Relaxed structures from a DFT study of K on Al's site in AlN (P63mc)

They can include metastable forms and reference structures, such as a clean host or a free molecule. Learned potentials proposed many of the starting structures, and made any amorphous part.

A periodic cell (Al31KN32, net moment 2 μB), relaxed in HSE06 with forces of up to 0.12 eV/Å left:
64
Lattice="7.7677 2.6908 -4.9791 -1.5535 8.0724 -4.9791 7.7677 2.6908 4.9791" pbc="T T T"
N 4.664 9.901 -8.054
N 7.778 9.884 -8.048
Al 3.117 8.979 -7.462
Al 6.216 8.99 -7.449
N 7.753 6.575 -5.676
N 4.667 6.283 -5.554
N 3.15 8.962 -5.572
N 6.195 9.031 -5.568
N 9.357 9.007 -5.565
N 10.867 11.632 -5.573
Al 4.553 4.518 -4.952
Al 3.119 7.18 -4.975
Al 6.224 7.227 -4.985
Al 9.288 7.216 -4.989
Al 7.783 9.833 -4.97
Al 4.666 9.865 -4.957
Al 10.873 9.865 -4.963
Al 12.39 12.48 -4.952
K 7.788 4.334 -4.938
N 1.581 4.504 -3.086
N 4.666 4.495 -3.066
N 10.864 4.485 -3.071
N 3.107 7.181 -3.084
N 6.213 7.188 -3.068
N 9.304 7.17 -3.079
N 12.374 7.212 -3.094
N 4.653 9.841 -3.086
N 7.772 9.827 -3.091
N 10.872 9.882 -3.066
N 13.939 9.905 -3.088
Al -0.01 3.636 -2.502
Al 3.1 3.597 -2.475
N 7.766 4.487 -2.516
Al 1.568 6.277 -2.468
Al 4.666 6.297 -2.491
Al 10.849 6.288 -2.488
Al 3.108 8.962 -2.485
Al 6.212 8.977 -2.49
Al 9.329 8.958 -2.494
Al 12.425 8.987 -2.475
Al 6.182 3.59 -2.368
Al 9.347 3.578 -2.361
Al 7.757 6.315 -2.407
N 1.949 0.675 -0.77
N 13.595 6.08 -0.759
N 3.078 3.589 -0.579
N 4.655 6.301 -0.595
N 10.829 6.27 -0.595
N 9.367 8.937 -0.596
N 6.213 9.013 -0.581
N 6.123 3.576 -0.477
N 9.385 3.559 -0.472
N 7.746 6.37 -0.51
Al 7.759 4.503 -0.178
Al 3.213 1.823 0.022
Al 4.604 4.523 0.011
Al 10.909 4.494 0.012
Al 6.187 7.202 0.022
Al 9.315 7.172 0.028
Al 7.824 9.764 0.027
N 7.76 4.493 1.911
N 10.917 4.515 1.886
Al 6.171 3.59 2.339
Al 9.35 3.578 2.325

A periodic cell (Al31KN32, net moment 2 μB), relaxed in DD-RSH-CAM with forces of up to 0.14 eV/Å left:
64
Lattice="7.7677 2.6908 -4.9791 -1.5535 8.0724 -4.9791 7.7677 2.6908 4.9791" pbc="T T T"
N 4.664 9.901 -8.054
N 7.778 9.883 -8.049
Al 3.117 8.979 -7.462
Al 6.216 8.99 -7.448
N 7.753 6.581 -5.677
N 4.667 6.282 -5.555
N 3.15 8.962 -5.572
N 6.194 9.032 -5.567
N 9.357 9.008 -5.565
N 10.868 11.632 -5.573
Al 4.55 4.518 -4.952
Al 3.119 7.18 -4.975
Al 6.225 7.228 -4.987
Al 9.287 7.219 -4.991
Al 7.783 9.834 -4.97
Al 4.665 9.864 -4.958
Al 10.872 9.866 -4.964
Al 12.389 12.477 -4.952
K 7.788 4.337 -4.938
N 1.581 4.505 -3.087
N 4.667 4.495 -3.066
N 10.864 4.485 -3.071
N 3.108 7.181 -3.084
N 6.213 7.189 -3.068
N 9.304 7.169 -3.079
N 12.375 7.21 -3.095
N 4.652 9.842 -3.087
N 7.772 9.829 -3.091
N 10.872 9.881 -3.067
N 13.939 9.906 -3.089
Al -0.01 3.639 -2.5
Al 3.1 3.596 -2.475
N 7.766 4.487 -2.512
Al 1.569 6.277 -2.468
Al 4.667 6.297 -2.491
Al 10.848 6.289 -2.487
Al 3.108 8.962 -2.484
Al 6.213 8.977 -2.491
Al 9.329 8.957 -2.494
Al 12.424 8.987 -2.476
Al 6.183 3.59 -2.366
Al 9.346 3.578 -2.36
Al 7.757 6.314 -2.405
N 1.948 0.676 -0.767
N 13.596 6.079 -0.759
N 3.078 3.588 -0.579
N 4.654 6.3 -0.595
N 10.829 6.27 -0.594
N 9.366 8.937 -0.595
N 6.213 9.012 -0.581
N 6.122 3.575 -0.478
N 9.386 3.559 -0.474
N 7.746 6.37 -0.511
Al 7.759 4.503 -0.185
Al 3.216 1.824 0.023
Al 4.604 4.522 0.011
Al 10.908 4.494 0.013
Al 6.188 7.201 0.023
Al 9.315 7.172 0.028
Al 7.824 9.761 0.028
N 7.76 4.493 1.915
N 10.916 4.513 1.886
Al 6.172 3.589 2.336
Al 9.35 3.578 2.325
